| Crystal | Symmetry | System | experiment | Functional | Result |
|---|---|---|---|---|---|
| La3AgSiS7 | P63 | -1.5% uniaxial strain along [0001] | - | PET-OMat-S (machine-learned potential) | total energy per atom referenced to zero strain 1.301 meV per atom; uniaxial stress (tension positive) -1.232 GPa |
| KMoAl2F6 | Fm-3m, cubic | - | - | PBE | cell volume per atom 18.8 A^3/atom |
| InSe | - | sheet, +1.6% uniaxial strain in its plane, at right angles to a shortest lattice vector | - | HSE06@PBE | valence band maximum below the vacuum level 6.31 eV |
| Ta4CN | P312 | +0.8% biaxial strain in the (11-20) plane | - | PBEsol | N(E) within ~0.4 eV of EF 0.325 states/eV per atom; total energy per atom referenced to zero strain 2.465 meV per atom; mean in-plane stress σ∥ (positive = tensile) 3.857 GPa |
| LaCuPb | P6_3/mmc, hexagonal | - | - | PBEsol | E_form -0.42 eV/atom |
| w-BN | P6_3mc, hexagonal | under 2 GPa | BN (hexagonal (h-BN), P63/mmc): smallest direct gap = 6.4 eV (film, 300 K, photocurrent spectroscopy) | GW (G₀W₀@PBE) | computed smallest direct gap 10.20 eV |
| RhCu5Al6 | Pmmm, orthorhombic | - | - | MACE-MPA-0 (machine-learned potential) | E_form -0.34 eV/atom |
| NbMo2VS8 | P-6m2, hexagonal | - | - | r2SCAN | N(E) within ~0.4 eV of EF 0.198 states/eV per atom; near-EF spin polarization -31.09 %; maximum atom-resolved spin moment 0.987 Bohr magnetons |